DFT results

When K2USnTe4 (potassium uranium tin telluride) (P2/m, no. 10) is calculated with DFT-HSE06, the calculated band gap is 1.18 eV.
When YAcAu2Si2 (yttrium actinium gold silicide) (P-3m1, no. 164) is calculated with DFT-HSE06, the calculated band gap is 0.00 eV.
We ran DFT-HSE06 on NiPdPt2O6 (Cmmm) and found that its calculated band gap is 2.10 eV.
When sodium metastannate (C2/c, no. 15) is calculated with GW (G0W0@r2SCAN), the calculated band gap is 5.28 eV. As measured, it has a band gap of 4.2 eV (powder, diffuse reflectance at room temperature).
We ran DFT-HSE06 on C4H4CuN3O3 (Pnma, no. 62) and found that its calculated band gap is 2.18 eV.
When Mg5O9H8 (P-3m1, no. 164) is calculated with DFT-HSE06, the calculated band gap is 5.83 eV.
We ran DFT-HSE06 on CsTl2Sc3F12 (cesium thallium scandium fluoride) (R-3m, no. 166) and found that its calculated band gap is 6.47 eV.
When CrP2O7 (P2_1/c, no. 14) is calculated with DFT-HSE06, the calculated band gap is 2.15 eV.